DFT results

HSEsol run on Co2 Y2 Zn1 (space group #127), zinc-site silver, 1 of 6 replaced finished: density of states N(E) averaged over approximately E_F ± 0.4 eV = 0.534 states/eV per atom
DFT (r2SCAN) run on C1 N3 Nb3 Ti1 (space group #221), neutral vacant nitrogen site, 32 atoms/cell finished: average outward displacement of the defect's nearest neighbors = -0.070 Å, maximum atomic displacement in the host lattice = 0.081 Å
hybrid DFT (HSE06) run on karelianite (V₂O₃), vanadium-site antimony, 1 of 16 replaced finished: density of states N(E) averaged over approximately E_F ± 0.4 eV = 0.024 states/eV per atom, spin polarization near the Fermi level = 98.77 %, total magnetic moment per cell = 30 Bohr magnetons, maximum spin magnetic moment on a single atom = 1.705 Bohr magnetons
SCAN+rVV10 run on Bi5 Sb1 Se3 Te6 (space group #8) finished: computed lowest direct band-gap energy E_dir = 0.314 eV
DFT (LDA) run on C1 In1 Sc2 Y1 (space group #123) finished: density of states N(E) averaged over approximately E_F ± 0.4 eV = 0.402 states/eV per atom
r²SCAN+D3(BJ) run on Mo1 Re1 S3 Te1 (space group #6), nanosheet, layer count 1 finished: mean nearest-neighbor separation = 2.448 Å, vertical height h between the lowest and highest atoms = 3.520 Å, a-axis lattice constant = 3.208 Å, b = 5.597 Å
rVV10 run on Pt2 Se4 Te2 V1 (space group #12), tellurium-site sulfur, 1 of 6 replaced finished: density of states N(E) averaged over approximately E_F ± 0.4 eV = 0.478 states/eV per atom, spin polarization near the Fermi level = 36.80 %, total magnetic moment per cell = 3.374 Bohr magnetons, maximum spin magnetic moment on a single atom = 1.564 Bohr magnetons
DFT-PBEsol run on Co1 Ni1 Pt4 (space group #123), (110) surface plane, t_film = 5.7 Å finished: mean nearest-neighbor separation = 2.551 Å, film thickness (nucleus to nucleus) = 3.756 Å, minimum nearest-neighbour distance = 2.509 Å
DFT (r2SCAN) run on PtPdAg14 (space group Amm2) finished: a-axis lattice constant = 9.456 Å, b = 5.799 Å, lattice parameter c = 9.901 Å
HSE12 run on Ba1 Cd2 Cs2 Te4 (space group #12), (010) surface plane, t_film = 9.4 Å finished: E_vac − E_VBM = 4.39 eV
MS0 run on La5Ga2Sn (space group I4/mcm), neutral La vacancy (6-fold site), 32-atom cell finished: density of states N(E) averaged over approximately E_F ± 0.4 eV = 0.955 states/eV per atom
r²SCAN+rVV10 run on Cr3Ni12Zn (space group P4/mmm) finished: formation energy from the elements = -0.01 eV/atom
DFT-PBEsol run on TaNbWSi6 (space group Fmm2), neutral Ta-on-Si antisite (next to 1 Nb, 5 Si, 1 Ta and 3 W), 27-atom cell, from the pure elements finished: formation energy = 2.13 eV
HISS run on CdZn4S4Se (space group I-4m2), (100) surface, 7.8 Å film finished: computed lowest direct band-gap energy E_dir = 3.498 eV
HISS run on LaScO3 (space group P21/m), neutral Sc-on-La antisite, 30-atom cell finished: computed widest gap in the density of states around E_F = 5.940 eV, computed HOMO-LUMO gap = 5.940 eV; vs measured: undoped LaScO3 (Pnma): band gap = 6.0 eV (onset of optical conductivity)
DFT-PBEsol run on As1 Bi1 Ca2 (space group #123), (110) surface plane, t_film = 12.5 Å finished: work function φ = 3.52 eV
DFT-PBEsol run on Nb1 O8 Ta1 Ti2 (space group #71) (remark: doubtful) finished: bulk modulus K = 229 GPa
PET-MAD-S 1.6+D3(BJ) (machine-learned potential) run on Zn2SiF8 (space group C2/m) finished: G_Hill = 28.26 GPa, Hill Young's modulus E_H = 76.04 GPa, VRH Poisson's ratio = 0.345, longitudinal sound speed in the polycrystalline material = 5.212 km s⁻¹, isotropic aggregate V_S = 2.532 km s⁻¹, θ_D from the mean sound velocity = 385.1 K
AM05 run on Mg2C3 (space group Pnnm) finished: bulk modulus K = 93 GPa; vs measured: Mg2C3 (β, monoclinic, C2/m): bulk modulus = 103 GPa
vdW-DF-cx run on Ca5 Ir3 O12 (space group #189) finished: computed bandgap energy = 0.00 eV
hybrid DFT (HSE06) run on InGa3P3As (space group Amm2), neutral H interstitial, 32-atom cell finished: computed widest gap in the density of states around E_F = 1.545 eV, computed HOMO-LUMO gap = 0.000 eV
rSCAN run on O6 Pb1 Sn2 Sr1 (space group #121) finished: CBM effective mass = 0.40 m₀
hybrid DFT (HSE06) run on H4 Ni1 Rb2 (space group #139), (100) surface plane, t_film = 11.7 Å finished: E_vac − E_VBM = 4.38 eV
r²SCAN+D3(BJ) run on TaMoS2Se2 (space group Pmc21), sheet, 1 layer finished: formation energy from the elements = -0.91 eV/atom
HSEsol run on Sc2AgZn (space group P4/mmm), Ti substituting for Sc, 1 in 16 finished: density of states N(E) averaged over approximately E_F ± 0.4 eV = 0.516 states/eV per atom, spin polarization near the Fermi level = 1.72 %, total magnetic moment per cell = 2.419 Bohr magnetons, maximum spin magnetic moment on a single atom = 1.515 Bohr magnetons
vdW-DF2 run on Mn2 Si1 W1 (space group #225) (remark: doubtful: it includes the strain energy of another functional's geometry) finished: formation energy from the elements = -0.05 eV/atom
DFT (r2SCAN) run on Al4 Ni2 Pt1 Ru1 (space group #99) finished: volume = 12.8 Å³ per atom
PET-OMat-S+D3(BJ) (machine-learned potential) run on Al3 Ga5 N4 P4 (space group #160), nitrogen-site carbon (site 2 of 4), 1 of 12 replaced finished: energy of substitution = 2.52 eV
DFT (r2SCAN) run on Cu2 Ge1 Te3 (space group #8), germanium-site boron, 1 of 5 replaced finished: a-axis lattice constant = 7.263 Å, b = 12.53 Å, lattice parameter c = 4.192 Å, average of the 4 shortest interatomic distances from the doping site = 2.332 Å, per-atom volume change ΔV/V_0 = -3.295 %
DFT-PBEsol run on Ag4 Ta1 (space group #87) finished: elastic stiffness constant C33 = 183.2 GPa, elastic stiffness constant C44 = 56.85 GPa, VRH Poisson's ratio = 0.379, longitudinal sound speed in the polycrystalline material = 4.071 km s⁻¹, isotropic aggregate V_S = 1.798 km s⁻¹, θ_D from the mean sound velocity = 236.6 K
SevenNet-l3i5 (machine-learned potential) run on B2 Ge1 Mg1 O6 (space group #148) finished: elastic stiffness constant C44 = 61.54 GPa, VRH Poisson's ratio = 0.244
HSEsol run on Cu1 In1 Mg1 Pt1 (space group #216), (110) surface plane, t_film = 9.0 Å (remark: doubtful) finished: density of states N(E) averaged over approximately E_F ± 0.2 eV = 0.221 states/eV per atom